Simulation summary

Crystal, Symmetry, System, Functional, Result, expt.
Ag6GeSO8, I4_1/amd, -1% biaxial strain in the (001) plane, r2SCAN meta-GGA, lattice parameter a 6.909 angstrom; unit-cell edge length c 18.53 angstrom; mass per unit volume 6.608 g/cm^3; average nearest-neighbor distance 1.859 angstrom; shortest center-to-vertex distance in the Ge coordination polyhedron 1.765 angstrom; first-shell Ge bond distance (max.) 1.765 angstrom, "unstrained Ag6GeSO8 (I41/amd): a = 7.149, c = 18.063 Å (diffraction)"
Ba2Ca4TiO8, I4/mmm, -, HSE06+BSE, binding energy of the first direct exciton 1.103 eV; reflectivity R(λ = 589 nm) 11.24 %; refractive index at a wavelength of 589 nm 2.009, -